## (11-20)-oriented Mn3N surface (space group P-6m2, no. 187), 7.7 Å film
DFT (PBEsol) results
remark: doubtful
density of states N(E) averaged over approximately EF ± 0.2 eV: 0.827 states/eV per atom
spin polarization ratio near the Fermi energy: 8.72 %
maximum atom-resolved spin moment: 2.733 μ_B

## K2HfH4F2 (space group Amm2, no. 38)
DFT (PBEsol) results
transverse sound velocity vt of the polycrystalline aggregate: 2.556 km s⁻¹
Debye temperature from elastic constants: 364.1 K

## H4MnAs3NS6 (space group R3, no. 146), point defect P_{N}, 1 in 4
PBE0 results
theoretical maximum bandgap in the neighbourhood of the Fermi energy: 3.569 eV
theoretical E_gap (HOMO-LUMO): 3.569 eV
net μ_spin per cell: 20 μ_B
maximum atom-resolved spin moment: 4.501 μ_B
observed: undoped H4MnAs3NS6 (R3): band gap = 2.08 eV (optical absorption edge)

## NbNiSi (space group P4/nmm, no. 129)
DFT (PBEsol) results
K0: 219 GPa

## Sc3Se, (001) film, about 8 Å thick, with Al for the outermost Sc
DFT (PBEsol) results
⟨dNN⟩: 2.749 Å
vertical distance between the top and bottom atoms: 7.131 Å
nearest-neighbour separation between a substitutional atom and the host film: 2.794 Å

## (100)-oriented rutile IrO2 surface, 11.2 Å film
DFT-LDA results
remark: doubtful: the cells may differ in a second way, such as a distortion that only some of them made, so their differences needn't come from the stated change
work function Φ: 6.42 eV

## YSb4Te7 (space group P-3m1, no. 164)
optB88-vdW results
density of states N(E) averaged over approximately EF ± 0.4 eV: 0.386 states/eV per atom

## BaAgSi, (11-20)-oriented film, about 11 Å thick (on the ordered crystal's own axes)
r2SCAN meta-GGA results
density of states N(E) averaged over approximately EF ± 0.2 eV: 0.850 states/eV per atom

## HfVPd3Te10 (space group P1), neutral Te vacancy (site 9 of 10), 30-atom cell
DFT-LDA results
density of states N(E) averaged over approximately EF ± 0.4 eV: 0.527 states/eV per atom
spin polarization ratio near the Fermi energy: 12.20 %
net μ_spin per cell: 1.119 μ_B
maximum atom-resolved spin moment: 0.704 μ_B

## (11-20)-oriented RbNdS2 surface (space group R-3m, no. 166), 4.1 Å film
PBEsol+SOC results
theoretical bandgap energy: 0.27 eV

## TiCl3 (space group C2/c, no. 15), nanosheet, 1 layer
r2SCAN+D3(BJ) results
remark: doubtful: the cells may differ in a second way, such as a distortion that only some of them made, so their differences needn't come from the stated change
theoretical bandgap energy: 0.56 eV

## (101)-oriented Ti3Sb surface (space group I4/mcm, no. 140), 11.6 Å film
r2SCAN meta-GGA results
theoretical bandgap energy: 0.00 eV
observed: bulk Ti3Sb (phase not stated): band gap = 0 eV (a metal, no gap)

## Hf5Se4 (space group I4/m, no. 87)
PET-MAD-S 1.6 (machine-learned potential) results
volume: 21.2 A^3/atom

## SrMoO4 (space group C2/c, no. 15), point defect Au_{Mo}, 1 in 4
BEEF-vdW results
net μ_spin per cell: 3 μ_B
maximum atom-resolved spin moment: 0.591 μ_B

## SrMg2O3 (space group Immm), (010) surface, 8.3 Å film
SevenNet-0+D3(BJ) (machine-learned potential) results
surface energy: 1.21 J/m2

## AlZrTe (space group P4/nmm)
SCAN+rVV10 results
density of states N(E) averaged over approximately EF ± 0.4 eV: 0.642 states/eV per atom